Simulation summary

Formula & Symmetry & System & lab value & Method & Remark & Result \\
\hline
cubic NbBa$_2$LiO$_6$ & Fm$\bar{3}$m, cubic & - & - & DFT-r2SCAN & - & V/N 13.9 Å3/atom \\
orthorhombic Sc$_3$La & Cmmm, orthorhombic & - & - & DFT-PBEsol & - & compression modulus 46 GPa \\
monoclinic TaGeSi & C2/c, monoclinic & - & - & DFT-PBEsol & - & density of states within about 0.2 eV of the Fermi energy 0.359 states/eV per atom; intraband plasma frequency ω$_p$ (isotropic average) 4.303 eV; direction-averaged ρλ 15.78 10⁻¹⁶ Ω m² \\
orthorhombic Cd$_2$MgO$_3$ & Immm, orthorhombic & lattice parameters set to MgZn$_2$O$_3$ values & - & DFT-HSE06 & - & calculated direct band gap 3.486 eV \\
tetragonal CaCsP & P4/nmm, tetragonal & (001)-plane biaxial strain: -1% & - & r²SCAN+D4 & - & static ε$_r$ 11.1 \\
AgCuPS4 & I-4 & -4.5% biaxial strain in the (001) plane & - & PET-OMAD-S (machine-learned potential) & without LO-TO splitting & highest phonon wavenumber at q = 0 (without LO–TO splitting) 510 cm-1 \\
A15 PtV$_3$ & Pm$\bar{3}$n, cubic & - & - & DFT-HSE06 & without LO-TO splitting & highest phonon wavenumber at q = 0 (without LO–TO splitting) 278 cm-1 \\
scheelite-type strontium tungsten oxide & - & uniaxial strain ∥ [110]: +1.6% & - & DFT-PBEsol & - & E(ε) − E(0) 1.043 meV atom⁻¹; uniaxial stress (tension positive) 1.430 GPa \\
monoclinic VZrTa$_{10}$ & C2/m, monoclinic & - & - & DFT-PBEsol & - & compression modulus 191 GPa \\
MgHgSe2 & P3m1 & on the lattice of MgHgS2 & - & DFT-HSE06 & - & avg. NN distance r$_{NN}$ 2.500 angstrom; average distance from the Se site to its 4 nearest neighbors 2.512 angstrom \\
orthorhombic ZnMg$_3$RbPAs$_2$ & Pmm2, orthorhombic & - & - & PET-OMAD-S (machine-learned potential) & - & heat of formation -0.56 eV per atom \\
scheelite LuNbO4 & I41/a & - & - & MACE-MPA-0 (machine-learned potential) & doubtful: the cell is unstable against strain in DFT & elastic tensor component C$_{11}$ 271.7 GPa; elastic tensor component C$_{12}$ 123.6 GPa; elastic tensor component C$_{13}$ 72.14 GPa; elastic tensor component C$_{33}$ 209.1 GPa; elastic tensor component C$_{44}$ 35.02 GPa \\
Hf6NiGe2 & P-62m & +0.5% uniaxial strain along [0001] & - & DFT-PBEsol & without LO-TO splitting & highest phonon wavenumber at q = 0 (without LO–TO splitting) 223 cm-1 \\
cubic Cu$_2$O (dicopper oxide) & Pn$\bar{3}$m, cubic & - & highest zone-centre phonon 605 cm⁻¹ (cuprite, single crystal, infrared reflectance with Kramers-Kronig transformation) & DFT (LDA) & without LO-TO splitting & highest phonon wavenumber at q = 0 (without LO–TO splitting) 690 cm-1 \\
tetragonal SnInZr$_2$ & P4/mmm, tetragonal & - & - & PET-OMAD-S (machine-learned potential) & - & modulus of rigidity (Hill average) 36.83 GPa; isotropic Young's modulus in the Voigt–Reuss–Hill (VRH) scheme 98.70 GPa; elastic tensor component C$_{11}$ 171.3 GPa; elastic tensor component C$_{12}$ 61.14 GPa; elastic tensor component C$_{13}$ 79.44 GPa; elastic tensor component C$_{33}$ 143.0 GPa \\
cubic AuCaSrP & F$\bar{4}$3m, cubic & - & - & MACE-MPA-0 (machine-learned potential) & without LO-TO splitting & highest phonon wavenumber at q = 0 (without LO–TO splitting) 145 cm-1 \\